DFT results

* InGaO3 in No. 8, [001] axis strained uniaxially by +1%: DFT (LDA) electron band mass 0.18 m_e
* TaCuAl10 in No. 148: DFT (PBEsol) cell length a 4.981 Å, lattice parameter c 26.34 Å, D_calc 4.527 g/cc, average nearest-neighbor distance 2.718 Å, minimum first-shell distance around Ta 2.768 Å, longest center-to-vertex distance in the Ta coordination polyhedron 2.876 Å
* 2H-tungsten diselenide, ε_biax = -2.4% in the (0001) plane: PBE0@PBE theoretical minimum direct energy gap 2.902 eV [experiment: unstrained WSe2 (P63/mmc): smallest direct gap = 1.62 eV (300 K, piezoreflectance)]
* SnMoS2Se2 in No. 156, ε_biax = -0.8% in the (0001) plane: DFT (LDA) atomic volume 20.1 Å3/atom
* AlBN2 in No. 26, [100] axis strained uniaxially by +2%: DFT (LDA) strain energy per atom 4.559 meV per atom, uniaxial stress σ (positive in tension) 9.150 GPa
* 3R-tantalum disulfide, under 2 GPa: r²SCAN+D3(BJ) theoretical band gap 0.00 eV
* c-silicon: WC (remark: without LO-TO splitting) highest phonon wavenumber at q = 0 (without LO–TO splitting) 509 cm-1 [experiment: highest zone-centre phonon = 520.4 cm⁻¹ (diamond cubic, Raman spectroscopy)]
* 8H-ZnS in P63mc: DFT (PBEsol) cell length a 3.787 Å, lattice parameter c 24.77 Å, D_calc 4.208 g/cc, average nearest-neighbor distance 2.319 Å [experiment: a = 3.82, c = 24.96 Å (8H); ZnS (α, P63mc): density = 3.98 g/cm³ (300 K)]
* MoW2N3 in P-62c, -1% biaxial strain in the (11-20) plane: DFT (PBEsol) (remark: doubtful) strain energy per atom 5.311 meV per atom
* Zr6MnTe2 in No. 189, ε_biax = +1.5% in the (10-10) plane: DFT (PBE) atomic volume 21.8 Å3/atom
* FeCoB2 in No. 38, strained +3% in shear between [001] and [100]: PET-OMat-S (machine-learned potential) strain energy per atom 4.207 meV per atom, shear stress τ 5.712 GPa
* Ge9SnSi2 in Cm, +4.5% uniaxial strain along [010], other dimensions held: DFT (r2SCAN) theoretical band gap 0.00 eV
* MgSc2Ga2 in P4/mbm, +1.5% biaxial strain in the (001) plane: AM05 average DOS within approximately ±0.2 eV of the Fermi level 0.749 states/eV per atom
* Zn4P2S in No. 123: DFT (LDA) heat of formation -0.03 eV per atom
* alpha-cesium lead iodide in No. 221: DFT (PBEsol) heat of formation -1.16 eV per atom [experiment: CsPbI3 (Pnma): formation enthalpy = -1.117 eV/atom (solution calorimetry in DMSO)]
* MnP-type NiSi in Pnma: DFT (r2SCAN) average DOS within approximately ±0.2 eV of the Fermi level 0.270 states/eV per atom